Within DD-r²SCANH with spin-orbit coupling, Ba2CuO2Br [R-3m] is found to have an excess of the least direct gap over the band gap by DD-r2SCANH of 0.00 eV.
The neutral V_Cd defect in strontium cadmium arsenide SrCd2As2 [P-3m1] (Cd-rich) was studied in r2SCAN, where its formation energy equals 1.77 eV.
The (11-20) surface of h-yttrium indium oxide was studied in PET-MAD, on structures that it relaxed and DFT didn't (remark: on (11−20), O nearest to In, H to O), where its barrier to splitting adsorbed H2O by a learned potential, which relaxed the structures equals 0.29 eV and its transition-state energy for splitting H2O by a learned potential, which relaxed the structures equals -0.81 eV.
Within r2SCAN, the (0 1 1) surface of nickel palladium silicide NiPdSi2 [P2_1/m] is found to have an adsorption energy of F by r2SCAN of -1.998 eV.
Ag2HgS3SeSi [Pc] was studied in HSE06, where its computed least direct gap equals 1.97 eV and its computed band gap with spin-orbit coupling equals 1.93 eV.
the Ac-Rh compound Ac7Rh5 [Cmcm] was studied in r2SCAN, where its magnetic moment equals 0.00 μB per atom.
Within r²SCAN+rVV10, the sodium palladium telluride NaPd2Te3 [P-3m1] is found to have a computed band gap of 0.00 eV.
Within r2SCAN, the (1 0 3) surface of terbium manganese germanide TbMn2Ge2 [I4/mmm] is found to have a surface energy of 1.04 J/m².
niobium arsenide [I4_1md] was studied in PBEsol, where its magnetic moment equals 0.00 μB per atom.
Within r2SCAN, stannite-type Cu2SiTe4Zn is found to have a density of 5.71 g/cm³, an energy above competing phases of 12 meV/atom and a cohesive energy of 3.11 eV/atom. Experiment gives it a density of 5.77 g/cm³ (stannite, 300 K, X-ray).
LiNb4O32P8Rb3 [P1] was studied in HSE06, where its volume equals 16.5 Å³ per atom.
Na3BiO4 [P2/c] was studied in HSE06, where its computed band gap equals 2.62 eV. Experiment gives it a band gap of 2.61 eV (monoclinic, powder).